Simulation summary

We ran r²SCAN+D3(BJ) on ZrSn2S4Se2 [C2/m] (-1.5% biaxial strain in the (001) plane) and found that its E_strained − E_unstrained is 5.225 meV atom⁻¹ and its average in-plane stress (tensile positive) is -2.318 GPa.

When Sr₂Zn₃Ga₄Si [P4̄m2] (-1.6% (001) biaxial strain) is calculated with r2SCAN meta-GGA, the atomic volume is 19.7 Å^3/atom.

When Si [Ia-3] (-3% uniaxial strain along [110]) is calculated with LC-ωPBE, the atomic volume is 17.4 Å^3/atom. Measurements on unstrained Si (Ia-3) find a volume of 18.26 Å³/atom (diffraction).

When CoB [Pnma] (+4.5% shear strain between [100] and [010]) is calculated with WC (remark: doubtful: the average over energy may be far from the value at the Fermi level itself, and can even change the other way), the density of states within about 0.2 eV of the Fermi energy is 0.202 states/eV per atom.